Computed values

When the (11-20) surface of rhombohedral AlGa3P2Sb2 (space group R3m) (4.1 Å thick film) is calculated with BEEF-vdW, the ionisation energy is 5.52 eV.
When Ru substituting for Ta in Ta2O5 (space group Cmmm) (1 in 8) is calculated with HSE, the ΔE_sub is 8.09 eV.
When a neutral Ca vacancy in triclinic CrCaP2O7 (space group P-1) (periodic cell with 44 atoms) is calculated with GGA-PBEsol (remark: not the ground state), the net spin magnetic moment per cell is 14 μB and the highest spin moment of any atom is 3.036 μB.
We ran HSE on the (10-11) surface of CaTiO3 (space group R-3) (17.4 Å film) and found that its ionisation energy is 5.94 eV.
When Au incorporated on the Zn sublattice in orthorhombic Zn2Mg2CsAs3 (space group Pmmm) (1 of 8 replaced) is calculated with optB88-vdW (remark: doubtful: it includes the strain energy of another functional's geometry), the ΔE_sub is 0.62 eV.
When a slab model of the (100) surface of AuY (roughly 11 Å in thickness, outermost Au sites occupied by Ag) is calculated with LDA, the workfunction is 3.01 eV.
When monoclinic Hg11LiSe6Te6 (space group Cm) (dopants close together) is calculated with r²SCAN, the computed HOMO-LUMO energy gap ΔEHL is 0.000 eV.
We ran r²SCAN on a neutral Fe vacancy (4-fold site) in hexagonal Fe6MgP4 (space group P-6m2) (periodic cell with 33 atoms) (remark: doubtful: the average over energy may be far from the value at the Fermi level itself, and can even change the other way) and found that its density of states N(E) averaged over approximately EF ± 0.4 eV is 0.842 states/eV per atom.
When the (001) surface of CrBr2 (space group P42/mnm) (9.4 Å film) is calculated with r2SCAN+rVV10, the total magnetic moment per atom is 1.33 μB/atom.
When Co incorporated on the Mg sublattice (site 2 of 2) in β-MoMgO4 (1 of 8 replaced) is calculated with HISS, the computed widest band gap in the vicinity of the Fermi level is 5.401 eV, the computed HOMO-LUMO energy gap ΔEHL is 5.401 eV, the net spin magnetic moment per cell is 3 μB and the highest spin moment of any atom is 2.721 μB. Measurements on undoped MoMgO4 (C2/m) find a band gap of 4.97 eV (single crystal, optical absorption edge).
We ran N12-SX on a freestanding sheet of triclinic AgBSe2 (space group P-1) (layer count 1) and found that its ionisation energy is 5.96 eV.
We ran optB88-vdW on a neutral Bi vacancy in monoclinic BiPdMg4 (space group C2/c) (periodic cell with 24 atoms) and found that its density of states N(E) averaged over approximately EF ± 0.4 eV is 0.340 states/eV per atom.